Computed values

Sr2CaMoN4 [No. 31], neutral Ca-on-Sr antisite defect (Ca_Sr), 32-atom cell
functional: DFT (LDA)
computed max. energy gap near EF: 2.142 eV
computed gap between the highest occupied and lowest unoccupied levels: 2.142 eV

ordered Cd0.5Zn0.5S0.75Se0.25 [No. 42], Cu substituting for Zn (Cu_Zn), 10% Cu
functional: DFT-HSE06
computed max. energy gap near EF: 1.245 eV
computed gap between the highest occupied and lowest unoccupied levels: 0.883 eV
total spin moment ms of the cell: 1 Bohr magnetons
highest spin magnetic moment among all atomic sites: 0.519 Bohr magnetons

Li2CeN2 [No. 164]
functional: DFT-HSE06
computed max. energy gap near EF: 2.781 eV
computed gap between the highest occupied and lowest unoccupied levels: 2.781 eV

chalcopyrite zinc germanium phosphide
functional: DFT-HSE06
computed max. energy gap near EF: 1.879 eV
computed gap between the highest occupied and lowest unoccupied levels: 1.879 eV
lab value: band gap = 2.0 eV (single crystal, absorption edge and electroreflectance)

WMoS3Se [Pmc21], Sb substituting for S (site 3 of 3), 1 in 12
functional: r2SCAN+D3(BJ)
remark: doubtful: the moment doesn't fit the electron count, so bands are partly filled on this k-mesh
computed max. energy gap near EF: 0.884 eV
computed gap between the highest occupied and lowest unoccupied levels: 0.000 eV

Cd2Hg2STe3 [Pmm2], neutral H interstitial, 32-atom cell
functional: DFT-HSE06
computed max. energy gap near EF: 0.601 eV
computed gap between the highest occupied and lowest unoccupied levels: 0.000 eV

ordered Ga0.5Al0.5BN2 [No. 156]
functional: vdW-DF3-opt2
computed max. energy gap near EF: 2.905 eV
computed gap between the highest occupied and lowest unoccupied levels: 2.905 eV

Ca2TeF2 [I4/mmm], Bi substituting for Te, 1 in 5
functional: DFT-HSE06
computed max. energy gap near EF: 1.576 eV
computed gap between the highest occupied and lowest unoccupied levels: 0.000 eV

rock-salt MgSe [Fm-3m], Te substituting for Mg, 1 in 27
functional: PBEsol+U
remark: doubtful
computed max. energy gap near EF: 0.870 eV
lab value: undoped MgSe (zinc blende, F-43m): band gap = 4.05 eV (300 K)

YSc6InN8 [No. 160], neutral N vacancy defect (Vac_N) (site 8 of 8), 48-atom cell
functional: DFT-HSE06
computed max. energy gap near EF: 0.475 eV
computed gap between the highest occupied and lowest unoccupied levels: 0.000 eV

MgHgZnS3 [C2]
functional: MN15
computed max. energy gap near EF: 3.648 eV
computed gap between the highest occupied and lowest unoccupied levels: 3.648 eV

Ba2CaB2S6 [No. 12], P substituting for S (P_S) (site 1 of 2), 1 in 18
functional: DFT-HSE06
computed max. energy gap near EF: 1.881 eV
computed gap between the highest occupied and lowest unoccupied levels: 1.881 eV
total spin moment ms of the cell: 1 Bohr magnetons
highest spin magnetic moment among all atomic sites: 0.343 Bohr magnetons